With DFT (r2SCAN), we obtain for SrGeO₃ (strontium metagermanate) (P2₁2₁2₁, No. 19) an elastic shear modulus of 30 GPa and a modulus of elasticity of 76 GPa.
With DD-RSH-CAM, we obtain for LiNbO3-type MgTiO3 (R3c) a calculated bandgap energy of 6.45 eV. In the lab, MgTiO3 (geikielite, R-3) shows a band gap of 3.7 eV.
With DFT (r2SCAN), we obtain for the (01-15) surface of Ca2Al3Si (R-3m) a vacuum work function of 3.33 eV.
Calculations on Hf3 Tc2 Zr1(103) surface (P4/mmm, No. 123) (slab: large) with DFT (r2SCAN) yield a F adsorption energy (r2SCAN) of -3.119 eV.
Calculations on sulfur in an interstitial position (Sᵢ) in Hf1 N2 Zr1 (R-3m, No. 166) with DFT (r2SCAN) (remark: with one N atom pushed out of its site, with the framework broken) yield an E_bind (single S interstitial) of -5.22 eV.
With r2SCAN+rVV10, we obtain for Ta1 Te5 (Cmcm, No. 63) an exfoliation energy per unit area of 18.1 meV/Å² and a non-dispersion part of the exfoliation energy of 3.43 meV/Å².
With DFT (r2SCAN), we obtain for Be1 Ni2 Si1 (Fm-3m, No. 225) a mass per unit volume of 6.55 g/cc, an energy above the convex hull of competing phases of -26 meV per atom, an energy of cohesion of 4.96 eV atom⁻¹ and a Fermi-level density of states of 0.39 per eV per atom.
Calculations on calcite-type InBO3 (R-3c) with evGW0 yield a calculated bandgap energy of 5.82 eV. When InBO3 (R-3c) is measured, the band gap is 5.4 eV (powder).
Calculations on Al2 Y3 Zn3 (Cmcm, No. 63) with DFT (r2SCAN) (remark: the magnetic order is undecided) yield a magnetic moment per atom of 0.05 μB/atom.
With HSEsol, we obtain for Cu7AuIn8Te16 (I-4) a calculated bandgap energy of 0.94 eV.
Calculations on As1 Cu1 Ge1 Te1 (I2₁2₁2₁, No. 24) with r2SCAN+rVV10 yield an elastic shear modulus of 34 GPa and a modulus of elasticity of 87 GPa.
With a search for surface states (r2SCAN), we obtain for β-dialuminium titanium pentaoxide (Cmcm, No. 63) a calculated band gap narrowing due to unoccupied surface states of 0.06 eV, a calculated intrusion of filled surface bands into the bulk gap of 0.00 eV and a calculated portion of the bandgap spanned by surface states of 0.06 eV.
With DFT (r2SCAN), we obtain for F40 Ge1 Mg7 Sb8 (P1, No. 1) a cell volume per atom of 14.1 Å³/atom.
With r2SCAN+U, we obtain for Cr7 Ir1 Nd8 O24 (P-1, No. 2) a mass per unit volume of 7.45 g/cc and an energy above the convex hull of competing phases of 14 meV per atom.
Calculations on Ag1 Na1 Te1 (F-43m, No. 216) (non-spin-polarized) with r2SCAN+rVV10 yield a cell volume per atom of 25.0 Å³/atom.
Calculations on the (211) surface of A15 Mo3Pt (Pm-3n) with r2SCAN+rVV10 yield a vacuum work function of 4.56 eV.